DFT results

Crystal & Space group & Functional & Result & experiment \\
\hline
Ca2AuSi2 & C2/m & r²SCAN & G-modulus 34.1 GPa; Young's modulus 81.4 GPa; Poisson ratio 0.20; D$_{calc}$ 4.96 g/cc; hydrostatic bulk modulus 30.1 GPa; universal anisotropy 3.5 & - \\
monoclinic RbNbOI$_{4}$ & C2, #5 & r2SCAN+rVV10 & DOS effective mass m*$_{DOS}$ (holes) 3.3 m0; valence band effective density of states N$_{v}$ at 300 K 1.5e+20 cm^-3; E(VB) − E(VB−1) 0.16 eV & - \\
Tl2MgNp3O12 & P-1 & r2SCAN+U & magnetization M 0.1 μB/atom & - \\
monoclinic CaCuCrSe$_{3}$ & P2$_{1}$/m, #11 & r²SCAN & effective electron mass in the b direction 0.75 m0; m$_{e}$* along a 1.1 m0 & - \\
tetragonal Li$_{2}$PdAuCd$_{4}$ & P4/mmm, #123 & r²SCAN & formation enthalpy -0.4 eV per atom & - \\
tetragonal MnCo$_{2}$ZnN & P4/mmm, #123 & r²SCAN & magnetization M 1.2 μB/atom & - \\
Cu7GaAl4 & P-1 & r²SCAN & minimum Cu–Al interatomic distance 2.50 Å; minimum Cu–Ga interatomic distance 2.59 Å & - \\
La3ScS6 & R-3 & r2SCAN+rVV10 shifted to the HSE06 gap & refractive index for 589 nm light polarised normal to the c axis 2.52; n$_{c}$(589 nm) 2.46 & - \\
monoclinic Tl$_{3}$La$_{2}$CeS$_{6}$ & C2/m, #12 & r2SCAN+rVV10 & Bader partial charge averaged over Tl sites 0.60 e; Bader partial charge averaged over La sites 1.91 e; Bader partial charge averaged over Ce sites 1.87 e; Bader partial charge averaged over S sites -1.24 e & - \\
orthorhombic Sc$_{12}$Cu$_{5}$In & Immm, #71 & r²SCAN & 5p orbital population per In atom (occupied states) 3.2; barycentre of the filled part of the In 5p band referenced to the Fermi energy -1.83 eV & - \\
monoclinic Ti$_{3}$Co$_{4}$As$_{4}$ & Pm, #6 & HSE06 & calculated E$_{g}$ 0.0 eV & - \\
triclinic Zr$_{4}$O$_{5}$N$_{2}$ & P1, #1 & HSE06 & calculated E$_{g}$ 3.8 eV & - \\
hexagonal InMoS$_{2}$ & P6$_{3}$/mmc, #194 & r2SCAN+rVV10 & 3p orbital population per S atom (occupied states) 4.3; barycentre of the filled part of the S 3p band referenced to the Fermi energy -5.06 eV & - \\
orthorhombic CmRhIr & Imma, #74 & r²SCAN & Cm 6d partial density of states at the Fermi level per eV per Cm atom 0.27; Cm 5f partial density of states at the Fermi level per eV per Cm atom 0.048; Fermi-level DOS projected onto Rh 4d orbitals (per eV per Rh atom) 0.42; Fermi-level DOS projected onto Ir 5d orbitals (per eV per Ir atom) 0.62 & - \\
triclinic CsNpTiS$_{4}$ & P$\bar{1}$, #2 & HSE06 & calculated minimum direct band gap 2.47 eV & - \\
triclinic C$_{20}$H$_{22}$Mo$_{2}$N$_{2}$O$_{8}$ & P$\bar{1}$, #2 & r2SCAN+rVV10 & calculated minimum direct band gap 0.68 eV & - \\
La2Ni3PtP4 & P-4m2 & r²SCAN & absorption cross section per unit volume of a small sphere in water from 400 to 700 nm 16 μm²/μm³; absorption cross section per unit volume of a small sphere in water from 700 to 1350 nm 6.7 μm²/μm³ & - \\
rhombohedral Sc$_{4}$RuIr$_{2}$ & R$\bar{3}$m, #166 & r²SCAN & colour parameter L* 72; CIELAB a* 5; CIE 1976 b* coordinate 4; chroma C* 7 & - \\
SrLuCuTeSe2 & Cmcm & r2SCAN+rVV10 & mean Bader atomic volume of strontium 19.7 Å³; mean Bader atomic volume of lutetium 14.7 Å³; mean Bader atomic volume of copper 14.6 Å³; mean Bader atomic volume of tellurium 37.6 Å³; mean Bader atomic volume of selenium 33.9 Å³ & - \\
orthorhombic Yb$_{2}$Ga & Pnma, #62 & r²SCAN & average volume per atom 26 A^3/atom & - \\
monoclinic CsTl$_{3}$U$_{2}$Te$_{6}$ & C2/m, #12 & r2SCAN+rVV10 & minimum U–Te interatomic distance 2.89 Å; minimum Tl–Te interatomic distance 3.20 Å; minimum Cs–Te interatomic distance 3.62 Å & - \\
Ti2PTe2 & R-3m & r2SCAN+rVV10 & bulk elastic modulus 45 GPa & - \\
BaAuO2 & C2/m & r²SCAN & calculated direct-gap volume deformation potential a$_{V}$ -0.98 eV; hydrostatic bulk modulus 81.1 GPa & - \\
monoclinic Ca$_{2}$GaSi & P2$_{1}$/m, #11 & r²SCAN & Fermi-level DOS projected onto Ca 3d orbitals (per eV per Ca atom) 0.32; Fermi-level DOS projected onto Ga 4s orbitals (per eV per Ga atom) 0.013; Fermi-level DOS projected onto Ga 4p orbitals (per eV per Ga atom) 0.50; Fermi-level DOS projected onto Si 3p orbitals (per eV per Si atom) 0.27 & - \\
rhombohedral LaSc(BO$_{3}$)$_{2}$ & R$\bar{3}$, #148 & r²SCAN & mean Bader atomic volume of lanthanum 18.7 Å³; mean Bader atomic volume of scandium 8.3 Å³; mean Bader atomic volume of boron 1.6 Å³; mean Bader atomic volume of oxygen 14.7 Å³ & - \\
triclinic C$_{13}$H$_{12}$O$_{2}$S$_{2}$ & P$\bar{1}$, #2 & r2SCAN+rVV10 & effective mass of electrons 7.60 m0 & - \\
monoclinic Ac$_{2}$CoSnO$_{6}$ & C2/m, #12 & r2SCAN+U & ΔE to next VB (same spin) 0.12 eV & - \\
tetragonal LaNiRhGaSn & P4/nmm, #129 & r²SCAN & colour parameter L* 78; CIELAB a* -1; CIE 1976 b* coordinate 5; chroma C* 5 & - \\
La2HfVN5 & Cmc21 & r2SCAN shifted to the HSE06 gap & calculated blueshift of the absorption onset from the bandgap 0.46 eV; direct optical absorption onset E$_{onset}$ at 10 μm⁻¹ 2.91 eV; direct-transition absorption coefficient α(589 nm) 0.80 per μm; ideal PCE at 0.5 μm absorber thickness (direct transitions only) 16.4 % & - \\
hexagonal NbAs & P$\bar{6}$m2, #187 & r²SCAN & G-modulus 104 GPa; Young's modulus 259 GPa; Poisson ratio 0.24; D$_{calc}$ 7.92 g/cc; hydrostatic bulk modulus 164 GPa; universal anisotropy 1.0 & NbAs (tetragonal, I41md): density = 7.93 g/cm³, bulk modulus = 179.6 GPa (powder, 300 K, high-pressure XRD) \\
orthorhombic Ni$_{2}$InSn & Pmmn, #59 & r²SCAN & nickel electric field gradient (V$_{zz}$) -4.45 ×10²¹ V/m²; quadrupole asymmetry parameter for nickel 0.00; absolute value of eQV_zz/h at the nickel nucleus 17.4 MHz; highest-frequency Ni NQR line 8.72 MHz; indium electric field gradient (V$_{zz}$) 9.15 ×10²¹ V/m²; quadrupole asymmetry parameter for indium 0.02 & - \\
monoclinic ordered Cs$_{0.25}$Rb$_{0.25}$Na$_{0.5}$I & P2/m, #10 & r2SCAN+rVV10 & mean Bader atomic volume of cesium 39.9 Å³; mean Bader atomic volume of rubidium 30.8 Å³; mean Bader atomic volume of sodium 10.8 Å³; mean Bader atomic volume of iodine 59.7 Å³ & - \\